When triclinic rubidium niobate is calculated with r2SCAN+rVV10, the volume per atom is 18 Å^3/atom. As measured, it has a volume of 17.24 Å³/atom (diffraction).
When Mg3Te2I2 [P-4m2] is calculated with r2SCAN+rVV10, the volume per atom is 37 Å^3/atom.